DFT results

orthorhombic Co₅NiPt₆ in Immm by r2SCAN meta-GGA -> lattice constant a 3.816 Å, lattice constant b 7.354 Å, lattice constant c 11.43 Å
monoclinic Cu₈Hg₄ISn₄Te₁₅ in Cm by r2SCAN meta-GGA -> lattice constant a 26.43 Å, lattice constant b 8.860 Å, lattice constant c 8.880 Å
monoclinic calcium pyrotantalate in C2/m by HSE06 hybrid DFT -> lattice constant a 6.680 Å, lattice constant b 9.750 Å, lattice constant c 5.535 Å, density 5.194 g/cm³, mean distance to the nearest neighbour 1.939 Å, β of the conventional cell 100.7 °
Ti3SnH in Pm-3m by r2SCAN meta-GGA -> lattice constant a 4.161 Å
trigonal Mo₂S₅Te₃V₂ in P3m1, Sb_Te defect (site 1 of 3), 1 out of 9 by r2SCAN+rVV10 -> lattice constant a 3.298 Å, lattice constant c 26.00 Å, mean distance from the doped site to its 3 nearest neighbours 2.783 Å, change in volume per atom -0.591 %
SrPb3Ti4O12 in Amm2 by r2SCAN meta-GGA -> lattice constant a 7.732 Å, lattice constant b 7.717 Å, lattice constant c 8.634 Å
PbSnS3 in Pnma by r2SCAN+rVV10 -> lattice constant a 8.777 Å, lattice constant b 3.812 Å, lattice constant c 14.06 Å [experiment: a = 8.738, b = 3.792, c = 14.052 Å (diffraction, on the paper's own axes)]
ZnS in P3m1 by r2SCAN meta-GGA -> lattice constant a 3.808 Å, lattice constant c 24.93 Å
CsHS2O7 in P-1, P substituting for O (site 7 of 7), 1 in 28 by HSE06 hybrid DFT -> lattice constant a 5.646 Å, lattice constant b 8.501 Å, lattice constant c 9.096 Å, mean distance from the doped site to its 2 nearest neighbours 2.165 Å, change in volume per atom 4.835 %
B-type Sc2O3 in C2/m, Cr substituting for Sc (site 3 of 3), 1 in 12 by HSE06 hybrid DFT -> lattice constant a 13.18 Å, lattice constant b 3.170 Å, lattice constant c 7.947 Å, mean distance from the doped site to its 6 nearest neighbours 2.023 Å, change in volume per atom -1.533 %
orthorhombic AlMnSi in Pnma, Ga_Al defect, 1 out of 8 by HSE06 hybrid DFT -> lattice constant a 5.992 Å, lattice constant b 3.009 Å, lattice constant c 7.816 Å, mean distance from the doped site to its 14 nearest neighbours 2.667 Å, change in volume per atom 0.221 %
tetragonal Br₂Cl₄Cs₂Te in I4/mmm by HSE06 hybrid DFT -> lattice constant a 7.776 Å, lattice constant c 10.79 Å, density 3.537 g/cm³, mean distance to the nearest neighbour 2.872 Å, mean distance from Cs to its 12 nearest neighbours 3.868 Å
stannite Cu₂HgSiTe₄, Mo_Si defect, 1 out of 5 by HSE06 hybrid DFT -> lattice constant a 6.163 Å, lattice constant c 11.96 Å, mean distance from the doped site to its 4 nearest neighbours 2.622 Å, change in volume per atom 0.640 %
cubic AuFe₄Ta in F4̄3m, Cd_Au defect, 1 out of 4 by r2SCAN meta-GGA -> lattice constant a 6.865 Å, mean distance from the doped site to its 16 nearest neighbours 2.884 Å, change in volume per atom 0.531 %
cubic Sc₇Y in Fm3̄m, Zr_Y defect, 1 out of 4 by r2SCAN meta-GGA -> lattice constant a 9.363 Å, mean distance from the doped site to its 12 nearest neighbours 3.234 Å, change in volume per atom -1.306 %
monoclinic Ag₁₁Sr₃ in C2/m by DFT (PBEsol) -> lattice constant a 14.40 Å, lattice constant b 9.767 Å, lattice constant c 4.595 Å
monoclinic BeCl₃Tl in C2/m by HSE06 hybrid DFT -> lattice constant a 11.24 Å, lattice constant b 8.840 Å, lattice constant c 5.518 Å, density 3.887 g/cm³, mean distance to the nearest neighbour 2.247 Å, β of the conventional cell 94.62 °
hexagonal Al₃Ir in P6₃/mmc, Ga_Ir defect, dopant: Ga, 12.5% by r2SCAN meta-GGA -> lattice constant a 4.291 Å, lattice constant c 7.746 Å, mean distance from the doped site to its 11 nearest neighbours 2.701 Å, change in volume per atom 1.009 %
monoclinic C₃Mo₄Ta₂ in C2/m by r2SCAN meta-GGA -> lattice constant a 10.86 Å, lattice constant b 3.079 Å, lattice constant c 7.128 Å
tetragonal CCr₂La₂Si₂ in I4/mmm by r2SCAN meta-GGA -> lattice constant a 4.015 Å, lattice constant c 16.38 Å
Hf6MnSn2 in P-62m, Ga substituting for Sn, 1 in 6 by r2SCAN meta-GGA -> lattice constant a 7.948 Å, lattice constant c 3.366 Å, mean distance from the doped site to its 11 nearest neighbours 3.033 Å, change in volume per atom -1.144 %
HfS2 in Fd-3m by HSE06 hybrid DFT -> lattice constant a 10.38 Å, density 5.764 g/cm³, mean distance to the nearest neighbour 2.551 Å, shortest distance between two atoms 2.551 Å [experiment: HfS2 (hexagonal, P-3m1): density = 6 g/cm³]
rhombohedral CaHfN₂ in R3̄m by r2SCAN meta-GGA -> lattice constant a 3.274 Å, lattice constant c 16.76 Å, density 7.894 g/cm³, mean distance to the nearest neighbour 2.293 Å, mean distance from Hf to its 6 nearest neighbours 2.230 Å
In3N2As in P3m1, S substituting for N (site 1 of 2), 1 in 8 by r2SCAN meta-GGA -> lattice constant a 3.835 Å, lattice constant c 9.568 Å, mean distance from the doped site to its 4 nearest neighbours 2.599 Å, change in volume per atom 5.365 %
LuCu2O4 in I41/a, Cd substituting for Cu, 1 in 8 by DFT (PBEsol) -> lattice constant a 5.610 Å, lattice constant c 9.524 Å, mean distance from the doped site to its 4 nearest neighbours 2.178 Å, change in volume per atom 2.785 %
hexagonal CGa₂Mo₂ in P6₃/mmc by r2SCAN meta-GGA -> lattice constant a 3.043 Å, lattice constant c 17.99 Å [experiment: a = 3.031, c = 18.11 Å]
monoclinic GaIn₇S₂Se₆ in Pm by r2SCAN+D3(BJ) -> lattice constant a 6.843 Å, lattice constant b 3.947 Å, lattice constant c 16.74 Å
orthorhombic Ir₂La₅Sb in Fmmm by r2SCAN meta-GGA -> lattice constant a 11.57 Å, lattice constant b 11.57 Å, lattice constant c 13.91 Å
hexagonal C₂InNb₄Ni in P6̄m2, Fe_Ni defect, 1 out of 4 by r2SCAN meta-GGA -> lattice constant a 3.138 Å, lattice constant c 13.70 Å, mean distance from the doped site to its 6 nearest neighbours 2.658 Å, change in volume per atom 0.329 %
triclinic AgCr₃O₈ in P1̄, Mn_Cr defect (6-fold site), 1 out of 9 by HSE06 hybrid DFT -> lattice constant a 5.119 Å, lattice constant b 5.045 Å, lattice constant c 7.222 Å, mean distance from the doped site to its 6 nearest neighbours 1.998 Å, change in volume per atom 0.430 %
MgPd2Cu in P4/mmm, Zn substituting for Pd, 1 in 16 by r2SCAN meta-GGA -> lattice constant a 4.034 Å, lattice constant c 3.503 Å, mean distance from the doped site to its 14 nearest neighbours 2.836 Å, change in volume per atom 0.368 %
PuCl3 in P63/m, La substituting for Pu, 1 in 6 by DFT (PBEsol) -> lattice constant a 7.315 Å, lattice constant c 4.188 Å, mean distance from the doped site to its 9 nearest neighbours 2.902 Å, change in volume per atom 1.555 %